Calculated properties

Calculations on a sheet of PbBr2 (lead bromide) (P6_3mc) (2 ML) with HSE06@PBE yield a calculated bandgap energy of 3.54 eV. In experiments on bulk PbBr2 (Pnma), the band gap is 4.1 eV (8 K, two-photon excitation spectroscopy).

With LDA, we obtain for a sheet of InGaSe2 (P-3m1) (2 layers) a calculated bandgap energy of 0.91 eV.